Crystal  Space group  Case  Functional  Remark  Result  lab value
La7Al  Fm-3m  -  WC  -  density of states within about 0.2 eV of the Fermi level 1.363 states/eV per atom  -
ZnNi2Cu3  P6/mmm, No. 191  -  r2SCAN meta-GGA  -  density of states within about 0.2 eV of the Fermi level 0.470 states/eV per atom  -
ordered MgSn0.5Ge0.5P2  I-4, No. 82  -  HSE06 hybrid DFT  -  calculated smallest direct gap 2.271 eV; hole mass (harmonic mean over directions) 0.333 m_e  -
RbNaZn2P2  P4mm  -  DFT (PBEsol)  -  lowest optical phonon at the zone centre (negative if imaginary) 76.06 cm⁻¹  -
AgCNS  R3m, No. 160  +0.5% uniaxial deformation along [1-100]  DFT (PBEsol)  without LO-TO splitting  highest zone-center phonon 2164 cm-1  unstrained AgCNS (C2/c): highest zone-centre phonon 2150 cm⁻¹ (powder, Raman)
Zr2TiS3H3Cl3  Cm  -  r2SCAN+D3(BJ)-ATM  -  calculated smallest direct gap 1.883 eV  -
rock-salt ScP  Fm-3m  -  DFT-LDA  -  volume 17.7 Å³/atom  volume 18.74 Å³/atom (diffraction)
LaIrSiC  P4/nmm, No. 129  -  r2SCAN meta-GGA  -  resistivity at 300 K 26.2 μΩ cm  -
NaZr2BiTe2  R-3m, No. 166  -  DFT (PBEsol)  -  elastic constant C33 65.56 GPa; elastic constant C44 27.95 GPa; Poisson's ratio (Hill average) 0.304; longitudinal speed of sound in a polycrystal 3.338 km/s; transverse speed of sound in a polycrystal 1.771 km/s; elastic Debye temperature 195.9 K  -
Hf2NbPt  Fm-3m  -  r2SCAN meta-GGA  -  density of states within about 0.2 eV of the Fermi level 1.092 states/eV per atom; mean Fermi velocity 2.891 10⁵ m/s; Drude plasma energy (mean over directions) 4.644 eV; resistivity times mean free path, ρλ (mean over directions) 9.303 10⁻¹⁶ Ω m²  -
CaMgS2  R-3m, No. 166  -  DFT (PBEsol)  -  lattice constant a 3.828 Å; lattice constant c 18.71 Å; density 2.695 g/cm³; mean distance to the nearest neighbour 2.670 Å; shortest distance from Mg to another atom 2.633 Å  -
AuNiIn  F-43m  -  DFT (PBEsol)  -  volume 18.9 Å³/atom  -